Simulation summary

crystal & symmetry & case & experiment & method & result \\
\hline
L12 Fe3Ge & - & transition: Curie & - & PBE linear response, mean field & mean-field Curie temperature by linear response 1183 K \\
NaSiB3 & R-3m & - & - & DFT-PBE & density 2.32 g/cm³; cohesive energy 4.97 eV/atom \\
Ni2GaOF5 & Pmn2_1 & - & - & r2SCAN+U & largest atomic moment 1.75 μB; magnetisation 0.00 T; lead of parallel spins over the best other order -16 meV per magnetic atom \\
LiVO2 & P6_3/mmc & - & LiVO2 (R-3m): density = 4.4 g/cm³ & DFT-r2SCAN & density 4.64 g/cm³; energy above competing phases -56 meV/atom; cohesive energy 5.57 eV/atom \\
yavapaiite-type BaGe(PO4)2 & C2/m & - & volume = 12.95 Å³/atom (293 K, diffraction) & DFT-PBE & volume 14 Å³/atom \\
RbOH·2H2O & P4mm & - & - & DFT-r2SCAN & density 2.59 g/cm³; energy above competing phases -8 meV/atom; cohesive energy 3.55 eV/atom \\
Ca5GaSi2 & I4/mcm & - & - & DFT-r2SCAN & energy of formation -0.5 eV/atom \\
KSrOsTcO6 & F-43m & - & - & DFT-r2SCAN & energy of formation -1.9 eV/atom \\